Simulation summary

formula & space group & case & measured & theory & result \\
\hline
Ba3ScTe5 & P63/mcm & - & - & r2SCAN+rVV10 & heat of formation -1.82 eV atom⁻¹ \\
Cd4TeS3 & I-42m & - & - & r2SCAN+rVV10 & ρ 5.14 g/cm3; energy above the lowest-energy combination of other phases 23 meV atom⁻¹; crystal binding energy relative to isolated atoms 2.83 eV atom⁻¹ \\
Si₂BP & I4̄2d, no. 122 & - & - & Boltzmann equation in r2SCAN & coherence fraction κ_C/(κ_P + κ_C) at 300 K from r2SCAN BTE calculations 0.00 %; ratio of κ_L in the most conductive direction to that in the least conductive at 300 K (Boltzmann transport, r²SCAN) 1.02; worst-direction phonon thermal conductivity k_ph at 300 K (Boltzmann transport, r2SCAN) 161.65 W/m·K; average phonon broadening relative to mode frequency at 300 K from the BTE with the r2SCAN functional 0.20 %; avg. lattice thermal conductivity (LTC) at 300 K with the r2SCAN meta-GGA 162.63 W/m·K \\
HgCd2O3 & C2/m & temperature: 300, mass of: Hg, mass: 24.0 & - & Boltzmann equation in r2SCAN, with Hg's mass set to 24 & share of κ_lat due to interband phonon tunnelling at 300 K (r2SCAN, Boltzmann equation, mass substitution on one element) 4.51 %; four-phonon scattering fraction for heat-carrying modes at 300 K from the Boltzmann transport equation with r2SCAN and an altered atomic mass for one element 8.2 %; phonon mean free path at 50% cumulative lattice thermal conductivity at 300 K (BTE, r2SCAN, one element's mass changed) 45.7 nm; lattice thermal conductivity along the a axis at 300 K from the Boltzmann transport equation in r2SCAN with the atomic mass of one element changed 5.76 W/m·K; b-direction κ_ph at 300 K from the Peierls–Boltzmann equation at the r²SCAN level, with one element assigned a different atomic mass 6.19 W/m·K; κ_ph ∥ c (300 K, phonon BTE, DFT-r2SCAN, modified mass for one element) 7.77 W/m·K \\
alpha-cristobalite SiO₂ & P4₁2₁2, no. 92 & - & thermal conductivity 6.15 W/(m K) (low cristobalite, 298 K) & Boltzmann equation in r2SCAN & coherence fraction κ_C/(κ_P + κ_C) at 300 K from r2SCAN BTE calculations 17.17 %; ratio of κ_L in the most conductive direction to that in the least conductive at 300 K (Boltzmann transport, r²SCAN) 1.05; worst-direction phonon thermal conductivity k_ph at 300 K (Boltzmann transport, r2SCAN) 4.50 W/m·K; average phonon broadening relative to mode frequency at 300 K from the BTE with the r2SCAN functional 6.42 %; avg. lattice thermal conductivity (LTC) at 300 K with the r2SCAN meta-GGA 4.65 W/m·K \\
InGa2AlO6 & Pna21 & - & - & DFT (PBEsol) & average volume per atom 10.8 Å³ per atom \\
ordered Ge₀.₁₂₅Si₀.₈₇₅O₂ & P3₁21, no. 152 & - & - & r2SCAN meta-GGA & high-frequency dielectric constant ε_∞ (r2SCAN) 2.44 \\
AlF3 & Pm-3m & - & AlF3 (R-3c): bulk modulus 53.06 GPa (powder, 295 K, diamond-anvil X-ray diffraction) & r2SCAN meta-GGA & K_0 136 GPa \\
Hg2CdZnS4 & I-42m & - & - & r2SCAN+rVV10 & ρ 6.19 g/cm3; energy above the lowest-energy combination of other phases 29 meV atom⁻¹; crystal binding energy relative to isolated atoms 2.63 eV atom⁻¹ \\
Sc2InO & P63/mmc & - & - & r2SCAN meta-GGA & K_0 109 GPa \\
IrTiSi & Pnma, no. 62 & (101) facet & - & r2SCAN meta-GGA & γ_surf 2.36 J m⁻² \\
AlGe & P1̄, no. 2 & - & - & r2SCAN meta-GGA & G-modulus 44 GPa; tensile modulus 107 GPa \\